DFT results

KBe$_2$BO$_3$F$_2$ in R32 (at 20 gigapascals) was studied in DFT (LDA), where its mean electron effective mass equals 3.01 m_e.
Within DFT (PBEsol), germanium nitride in I$\bar{4}$3d is found to have a volume of 11.3 Å³/atom.
Nb$_3$MoRu$_4$ in Pmmm was studied in LAK (remark: doubtful: it includes the strain energy of another functional's geometry), where its formation energy equals -0.09 eV/atom.
Ge$_4$SSe$_2$Te in Pm (+3% strain applied along the [001] axis) was studied in rev-vdW-DF2, where its mean electron effective mass equals 0.26 m_e.
Within DFT (PBEsol), iron monosilicide in P6$_3$/mmc (starting from the NiAs-type structure) is found to have a bulk modulus of 230 GPa. In experiments on FeSi (P213), the bulk modulus is 168.9 GPa (ultrasonic interferometry with synchrotron X-rays).
Within DFT (PBEsol), LiMg$_2$Pt in Fm$\bar{3}$m is found to have a volume of 16.1 Å³/atom.
Within DFT (PBE), Ge2SSe in P21/m (-2.4% uniaxial strain along [100]) is found to have a hole mass (harmonic mean over directions) of 0.492 m_e.
Within MACE-MPA-0 (machine-learned potential), RuCoAl$_2$ in P4/mmm (remark: without LO-TO splitting) is found to have a highest zone-center phonon frequency of 366 cm-1.
hexagonal-diamond germanium (-3% (0001) biaxial strain) was studied in GFN1-xTB (tight binding), where its energy relative to the unstrained cell equals 21.60 meV/atom and its mean in-plane stress, positive in tension equals -4.923 GPa.
Within DFT (PBEsol), Ga2Al2SiO8 in Cm is found to have a volume of 10.1 Å³/atom.
HfSn$_3$Te$_8$ in P2/m was studied in PBE+D3(BJ), where its density equals 7.106 g/cm³, its mean distance to the nearest neighbour equals 2.936 Å, its lattice constant a equals 7.328 Å, its lattice constant b equals 4.032 Å, its lattice constant c equals 12.30 Å and its β of the conventional cell equals 91.11 °.
Within DFT (PBE), Ti$_3$Se$_2$O$_4$ in C2 (remark: doubtful) is found to have a mean electron effective mass of 1.41 m_e.
Within DFT (PBE), lutetium niobate in P2$_1$ is found to have a mean distance from the Lu site to its 7 nearest neighbours of 2.280 Å.
magnesium selenide in P6$_3$mc was studied in DFT (r2SCAN), where its calculated smallest direct gap equals 3.345 eV. In experiments on MgSe (zinc blende, F-43m), the band gap is 4.05 eV (300 K).
AgTaO3 in R3c was studied in DFT (PBE), where its density equals 8.982 g/cm³, its mean distance to the nearest neighbour equals 2.090 Å, its lattice constant a equals 5.567 Å, its lattice constant c equals 13.92 Å and its mean distance from the Ag site to its 6 nearest neighbours equals 2.647 Å. Experimentally, it has a = 5.528, c = 13.716 Å (diffraction). Experimentally, AgTaO3 (perovskite type) has a density of 9.244 g/cm³ (X-ray cell volume).
TiPtSi in F$\bar{4}$3m (-2.4% (001) biaxial strain, out-of-plane dimension fixed) was studied in PBE0, where its calculated smallest direct gap equals 3.326 eV.